HSE06+D3 run on CsRbSn2O3 (space group R-3m) finished: calculated energy band gap = 1.60 eV
r2SCAN run on orthorhombic AgSbS (space group Pnma) finished: calculated energy band gap = 0.34 eV
HSE06 run on orthorhombic Hg₂ZnTe₂S (space group Cmc2₁) finished: calculated energy band gap = 0.79 eV
r2SCAN+rVV10 run on tetragonal BeGeSb₂ (space group I4̄2d) finished: calculated energy band gap = 0.18 eV
HSE06 run on La12Ga20O47Se (space group P1) finished: calculated energy band gap = 3.56 eV
HSE06 run on monoclinic ordered MgGe₀.₅Si₀.₅N₂ (space group Pc) finished: calculated energy band gap = 4.88 eV
HSE06 run on cubic Be₃₂Se₃₁S (space group P4̄3m) finished: calculated energy band gap = 3.49 eV
G0W0 with spin-orbit coupling run on trigonal sodium lithium zinc telluride NaLiZnTe₂ (space group P3m1) finished: calculated energy band gap = 2.18 eV
DD-r2SCANH with spin-orbit coupling run on δ-GaSe finished: calculated energy band gap = 2.20 eV [experiment: GaSe (P63mc): band gap 2.3 eV (film, 3 layers, 77 K, scanning tunnelling spectroscopy)]
r2SCAN+rVV10 run on AgAl3As2Te2 (space group Cmm2) finished: calculated energy band gap = 1.28 eV
DD-r2SCANH with spin-orbit coupling run on triclinic Rb₂AgAsS₄ (space group P1̄) finished: calculated energy band gap = 3.53 eV
r2SCAN run on Ti6ZnGa (space group Pmm2) finished: calculated energy band gap = 0.00 eV
DD-r2SCANH with spin-orbit coupling run on orthorhombic rubidium oxide Rb₂O₂ (space group Immm) finished: calculated energy band gap = 5.55 eV
HSE06 run on tetragonal ordered In₀.₅Al₀.₅Sb (space group P4̄m2) finished: calculated energy band gap = 1.25 eV
DD-RSH-CAM with spin-orbit coupling run on orthorhombic BiSbS₃ (space group Pnma) finished: calculated energy band gap = 1.38 eV
r2SCAN run on YIr4B4 (space group P42/nmc) finished: calculated energy band gap = 0.00 eV
DD-RSH-CAM run on lithium niobate-type MgTiO₃ finished: calculated energy band gap = 6.45 eV [experiment: MgTiO3 (R-3): band gap 3.7 eV (298 K)]
HSE06 run on tetragonal Sm₂O₂Te (space group I4/mmm) (remark: 4f levels left out) finished: calculated energy band gap = 2.06 eV
HSE06 run on orthorhombic copper sulfide Cu₇S₄ (space group Pnma) finished: calculated energy band gap = 0.00 eV [experiment: Cu1.75S (alloy, orthorhombic anilite, Pnma): optical gap 2.02 eV (direct-gap extrapolation, thermally evaporated film, Tauc plot)]
an optimally tuned hybrid with spin-orbit coupling run on tetragonal Cu₂MgGeSe₄ (space group I4̄2m) finished: calculated energy band gap = 1.29 eV
r2SCAN+rVV10 run on monoclinic In₂AlAsSe₃ (space group Cm) finished: calculated energy band gap = 0.91 eV
HSE06 run on Ca8Mn8TiSi7O32 (space group Cm) finished: calculated energy band gap = 4.16 eV
DD-r2SCANH with spin-orbit coupling run on Ag3CuTa12O32 (space group P222) finished: calculated energy band gap = 2.87 eV
r2SCAN run on monoclinic Zr₁₂Si₃O₂₈(PO₄)Cl (space group C2), nonmagnetic calculation finished: calculated energy band gap = 2.79 eV
r2SCAN run on orthorhombic lanthanum cobalt silicide LaCo₃Si₂ (space group Imma) finished: calculated energy band gap = 0.00 eV
r2SCAN+rVV10 run on hexagonal ThBe₂ intermetallic (space group P6/mmm) finished: calculated energy band gap = 0.00 eV
HSEsol run on PbZn15Ti16O48 (space group R3) finished: calculated energy band gap = 3.02 eV
DD-r2SCANH run on ScO2 (space group C2/m) finished: calculated energy band gap = 6.15 eV
HSE06 run on monoclinic iron niobium oxide FeNbO₄ (space group C2/m) finished: calculated energy band gap = 3.70 eV [experiment: FeNbO4 (phase not stated): optical gap 2.05 eV (indirect, photoelectrolysis quantum efficiency)]
HSE06 run on monoclinic hafnium molybdenum oxide HfMo₂O₈ (space group C2/m) finished: calculated energy band gap = 4.40 eV
r2SCAN run on hexagonal Pr₇Pt₃ intermetallic (space group P6₃mc) (remark: 4f levels left out) finished: calculated energy band gap = 0.00 eV
r2SCAN run on tetragonal zirconium ruthenium telluride Zr₄RuTe₄ (space group I4/m) finished: calculated energy band gap = 0.00 eV